Computed values

SrYbMg4Bi4 (space group C2/m) was studied in PBEsol, where its volume equals 30.1 Å³/atom.
Within PBE, Cu6AlBi (space group Pmm2) is found to have a volume of 14.6 Å³/atom.
3R-InSe (biaxially strained by -0.5% in the (0001) plane) was studied in PBE+D3(BJ), where its lowest optical phonon at the zone centre (negative if imaginary) equals 38.92 cm⁻¹.
Within PET-OMat-S (machine-learned potential), CuAl2B6 (space group C2/m) (biaxially strained by -1.2% in the (001) plane) is found to have a volume of 8.4 Å³/atom.
HfNbSi2 (space group Pmmn) was studied in PBE, where its density of states within about 0.2 eV of the Fermi level equals 0.434 states/eV per atom.
Within HSE06@PBE, a sheet of InGaS2 (with the lattice vectors of InGaSe2) is found to have a computed smallest direct gap of 1.962 eV.
Within GFN1-xTB (tight binding), InGaP2 (space group P3m1) (uniaxial [11-20] strain of +2%) is found to have a volume of 24.4 Å³/atom.
CoPtFe2 (space group Pmmm) was studied in SevenNet-0 (machine-learned potential), where its energy of formation equals -0.11 eV/atom.
Within PBE, Sr2AgO6I (space group Fm-3m) is found to have a lowest optical phonon at the zone centre (negative if imaginary) of -177.8 cm⁻¹.
Pt (biaxially strained by +1.2% in the (111) plane) was studied in BLYP, where its volume equals 16.7 Å³/atom. Measurements on unstrained Pt (Fm-3m) find a volume of 15.08 Å³/atom (diffraction).
HfZrTiN3 (space group Imm2) (biaxially strained by +1.6% in the (001) plane) was studied in PBE, where its volume equals 11.5 Å³/atom.
corundum-type In2O3 was studied in LAK (remark: doubtful: it includes the strain energy of another functional's geometry), where its energy of formation equals -2.00 eV/atom. In the lab, it shows a formation enthalpy of -925.92 kJ/mol (α, 298 K).
Within rigid-ion Morse (force field), perovskite CaTiO3 (space group Pnma) ((001) biaxial strain, ε_∥ = +2%, ε_⊥ = 0) is found to have an energy relative to the unstrained cell of 11.57 meV/atom and a mean in-plane stress, positive in tension of 7.852 GPa.
Pt4GeSi3 (space group Pmc2_1) (uniaxial [010] strain of +1%) was studied in r2SCAN (remark: doubtful: the average over energy may be far from the value at the Fermi level itself, and can even change the other way), where its density of states within about 0.4 eV of the Fermi level equals 0.240 states/eV per atom.
Within PBE, cobalt blue (CoAl2O4) (biaxially strained by +1.2% in the (001) plane) is found to have a net moment of 0.00 μB/atom.
Within LDA, 2H-SnS2 (space group P-3m1) (+1% biaxial strain in the (0001) plane) is found to have a volume of 21.9 Å³/atom.
MgPb2TeO6 (space group Fm-3m) (biaxially strained by -0.75% in the (001) plane) was studied in AM05, where its computed smallest direct gap equals 2.707 eV.
Within PBEsol, Co2FeIn (space group Fm-3m) (with the lattice vectors of Co2FeAl) (remark: doubtful) is found to have a density of states within about 0.2 eV of the Fermi level of 0.335 states/eV per atom and a spin polarisation near the Fermi level of 17.13 %.
Within r2SCAN, Pb3AsPO8 (space group R3m) (at 4 GPa) (remark: doubtful) is found to have a hole mass (harmonic mean over directions) of 1.502 m_e.
Within PBE, RuCuAl4 (space group P4/nmm) (biaxially strained by -1% in the (001) plane) is found to have a volume of 16.4 Å³/atom.
AgAl (space group P-6m2) was studied in SCAN, where its density of states within about 0.2 eV of the Fermi level equals 0.237 states/eV per atom and its mean Fermi velocity equals 9.948 10⁵ m/s.
SnGe2S3 (space group P3m1) was studied in PBE0 (remark: doubtful: the step to a band edge, which was taken from another method's bands, may not hold here), where its computed band gap equals 0.51 eV.
SiO2 (space group P6222) was studied in HSE06@PBE, where its computed band gap equals 7.53 eV. In the lab, SiO2 (quartz, P3121) shows a band gap of 9.0 eV (approximate).
Within r2SCAN, Pb4FeRuTa2O12 (space group I4/mmm) (uniaxial [100] strain of -3%) is found to have a density of states within about 0.4 eV of the Fermi level of 0.123 states/eV per atom, a spin polarisation near the Fermi level of -95.26 % and a largest spin moment on one atom of 3.705 μB.
Within MACE-MPA-0+D3(BJ) (machine-learned potential), alpha-HgI2 is found to have an elastic constant C44 of 2.86 GPa and a Poisson's ratio (Hill average) of 0.342. In the lab, it shows a Poisson's ratio of 0.328 (tetragonal, 293 K, Hill average of single-crystal elastic constants, ultrasonic pulse).
A sheet of InCl3 was studied in PBEsol, where its computed band gap equals 3.97 eV.
Within PBE+D3(BJ), TiMoSe4 (space group P-6m2) (remark: doubtful) is found to have a density of states within about 0.2 eV of the Fermi level of 0.228 states/eV per atom.
Within PBE+D3(BJ), Sn3S5Se (space group P3m1) (biaxially strained by +1.5% in the (0001) plane) is found to have a computed band gap of 0.89 eV.
Ba2RuNbO6 (space group P4/mmm) (+1.6% biaxial strain in the (110) plane) was studied in PBE, where its density of states within about 0.2 eV of the Fermi level equals 0.259 states/eV per atom, its energy relative to the unstrained cell equals 5.894 meV/atom and its mean in-plane stress, positive in tension equals 4.494 GPa.
Within MACE-MPA-0 (machine-learned potential), CoNi2Cu3Sn2 (space group Pm) (+3% uniaxial strain along [100]) is found to have an energy relative to the unstrained cell of 4.796 meV/atom and a uniaxial stress, positive in tension of 3.644 GPa.
Within PBE, CuAlO2 (space group P4mm) is found to have a volume of 11.1 Å³/atom. Experiment gives CuAlO2 (R-3m) a volume of 10.04 Å³/atom (diffraction).
In3AlP4 (space group P-43m) (biaxially strained by -2.4% in the (001) plane) was studied in r2SCAN, where its density equals 4.331 g/cm³, its mean distance to the nearest neighbour equals 2.434 Å, its shortest distance from P to its first shell of neighbours equals 2.376 Å, its longest distance from P to its first shell of neighbours equals 2.532 Å and its strain normal to the (001) plane equals 2.507 %.